First-principles data

[PBE] ordered Hf₀.₂Zr₀.₄Ti₀.₄O₂ (space group R3̄m): a-axis length = 3.560 Å, cell length c = 42.77 Å, mass per unit volume = 6.544 g/cm3, average nearest-neighbor distance ⟨dNN⟩ = 2.120 Å
[r²SCAN] YIn₃ (space group Pm3̄m), on the lattice of YTl3 (remark: doubtful): average Fermi velocity = 7.159 10⁵ m/s
[PBEsol] NiAl₂ (space group Immm), -0.8% biaxial strain in the (001) plane (remark: without LO-TO splitting): maximum zone-center phonon frequency (no LO-TO splitting) = 459 cm⁻¹
[PBEsol] CsCd₄As₃ (space group P4/mmm): average volume per atom = 26.7 Å^3/atom [measured: volume 27.29 Å³/atom (200 K, diffraction)]